crystal & symmetry & system & functional & remark & result & lab value \\
\hline
Y$_2$Zr$_4$Pt$_5$Rh & I4/mmm, No. 139 & - & GGA-PBEsol & - & D(E) averaged from about 0.4 eV below to about 0.4 eV above E$_F$ 0.819 states/eV per atom; arithmetic mean of the Voigt and Reuss shear moduli 38.27 GPa; Hill Young's modulus E$_H$ 105.2 GPa; largest normal-mode wavenumber at the simulation cell's Brillouin-zone center 203.0 cm^-1; Poisson's ratio from the Hill-averaged bulk and shear moduli 0.375; isotropic aggregate V$_P$ 4.021 km/s & - \\
Ga6N2P3As & P3m1 & - & PET-MAD-S 1.6 (machine-learned potential) & - & E$_f$ -0.32 eV/atom & - \\
CuSnAs & P63mc & - & GGA-PBEsol & without LO-TO splitting & top zone-centre optical mode 229 cm^-1 & - \\
Be$_4$Si$_3$CN$_8$ & C2, No. 5 & - & PET-MAD-S 1.6 (machine-learned potential) & - & K$_0$ 241 GPa & - \\
SnSi$_4$GeC$_4$ & Cm, No. 8 & - & HSE06 hybrid DFT & - & D(E) averaged from about 0.4 eV below to about 0.4 eV above E$_F$ 0.075 states/eV per atom; ΔE$_{mix}$ vs. Imm2 SnSi$_4$Ge$_5$ and Imm2 SnSi$_4$C$_5$ 216.8 meV atom⁻¹ & - \\
TaAg2Ga3 & P4mm & - & MACE-MPA-0 (machine-learned potential) & - & E$_f$ 0.02 eV/atom & - \\
LaRh$_2$B$_2$O & I4/mmm, No. 139 & [110]–[001] shear strain: +3% & HSE06 hybrid DFT & - & minimum optical phonon frequency ω$_{min}$ at the Γ point (imaginary modes negative) 115.0 cm^-1 & - \\
Ca$_3$Ga$_2$As$_4$ & C2/c, No. 15 & - & r2SCAN meta-GGA & - & V/N 24.3 Å³/atom & - \\
TiPtSSe3 & Pm & -0.75% biaxial strain in the (100) plane & r2SCAN+rVV10 & - & computed minimum direct band gap 0.646 eV & - \\
Rb2SeCl6 & Fm-3m & - & r2SCAN+SOC & - & E$_f$ -1.33 eV/atom & - \\
MgCdZn2S4 & R3m & - & GGA-PBEsol & - & m$_h$* (harmonic average over directions) 0.502 m₀; arithmetic mean of the Voigt and Reuss shear moduli 23.48 GPa; Hill Young's modulus E$_H$ 63.06 GPa; elastic constant C$_{11}$ 99.57 GPa; elastic constant C$_{12}$ 51.50 GPa & - \\
Pb$_4$SSeSn$_2$Te$_4$ & C2, No. 5 & - & optPBE-vdW & doubtful & electron effective mass m* 0.15 m₀ & - \\
ScAgSeTe & R-3m, No. 166 & - & GGA-PBEsol & without LO-TO splitting & top zone-centre optical mode 223 cm^-1 & - \\
In$_2$Sb & C2/m, No. 12 & - & GGA-PBEsol & - & V/N 26.4 Å³/atom & - \\
Ag$_2$BeS$_4$Ti & I$\bar{4}$2m, No. 121 & - & PET-OMAD-S (machine-learned potential) & without LO-TO splitting & top zone-centre optical mode 481 cm^-1 & - \\
GaAlN$_2$ & Pmc2$_1$, No. 26 & under biaxial strain of -3% in the (001) plane & r2SCAN meta-GGA & - & distance from nitrogen to the furthest atom in its first coordination sphere 1.951 Å; out-of-plane strain normal to (001) 1.469 % & - \\
In3Ga3P5As & P3m1 & - & optB86b-vdW & - & computed bandgap 0.21 eV & - \\
MgZn$_4$Te$_5$ & I-4, No. 82 & - & PET-OMat-S (machine-learned potential) & - & V/N 30.5 Å³/atom & - \\
ilmenite-type LiNbO3 & R-3 & -2% biaxial strain in the (11-20) plane & optB88-vdW & - & energy relative to the unstrained structure 4.629 meV atom⁻¹; average in-plane stress (tensile positive) -3.353 GPa & - \\
BaEuRu2Ir2Ge4 & C222 & - & HSE06 hybrid DFT & - & V/N 19.6 Å³/atom & - \\
BaCuSbSe$_3$ & P2$_1$/m, No. 11 & - & PET-MAD-S 1.6 (machine-learned potential) & - & V/N 27.6 Å³/atom & - \\
Sn$_2$PbSiO$_8$ & Cmmm, No. 65 & - & r2SCAN meta-GGA & - & K$_0$ 209 GPa & - \\
Ba$_2$YZrO$_6$ & C2/m, No. 12 & - & HSE06 hybrid DFT & - & D(E) averaged from about 0.2 eV below to about 0.2 eV above E$_F$ 0.719 states/eV per atom & - \\
rock-salt cadmium sulfide & Fm-3m, No. 225 & under biaxial strain of -1% in the (001) plane & r2SCAN meta-GGA & - & V/N 20.1 Å³/atom & unstrained CdS (F-43m): volume = 24.81 Å³/atom (diffraction) \\
AuCoSe2 & P63/mmc & - & HSE06 hybrid DFT & doubtful & computed bandgap 0.61 eV & - \\
Mg5HgO6 & P2/m & - & GGA-PBEsol & - & transverse sound velocity v$_t$ of the polycrystalline aggregate 3.747 km/s; Θ$_D$ (elastic) 571.7 K & - \\
silver aluminum sulfide (AgAlS$_2$) & P3m1, No. 156 & under biaxial strain of +0.75% in the (11-20) plane & HSE06 hybrid DFT & - & computed bandgap 2.91 eV & unstrained AgAlS2 (I-42d): band gap = 3.13 eV (single crystal, room-temperature gap) \\
RbCaH$_2$F & P4/mmm, No. 123 & uniaxial [100] strain of -0.8% & N12 & - & energy relative to the unstrained structure 0.326 meV atom⁻¹; stress along the uniaxial loading direction (positive for tension) -0.424 GPa & - \\
AgCu$_2$GaS$_4$ & I-42m, No. 121 & - & GGA-PBEsol & without LO-TO splitting & top zone-centre optical mode 354 cm^-1 & - \\
BeHg2Te3 & Cmc21 & - & optB86b-vdW & - & computed minimum direct band gap 0.365 eV & - \\
Ta$_2$Nb$_2$Co & I4/mmm, No. 139 & - & GGA-PBEsol & doubtful: it relaxed to a cell whose proportions differ from the given one's by over 8% & D(E) averaged from about 0.4 eV below to about 0.4 eV above E$_F$ 0.888 states/eV per atom; largest normal-mode wavenumber at the simulation cell's Brillouin-zone center 252.2 cm^-1 & - \\
Sn$_6$Se$_5$Te & C2/m, No. 12 & - & r2SCAN meta-GGA & - & Sn-site bond length averaged over the 6 nearest neighbours 3.039 Å & - \\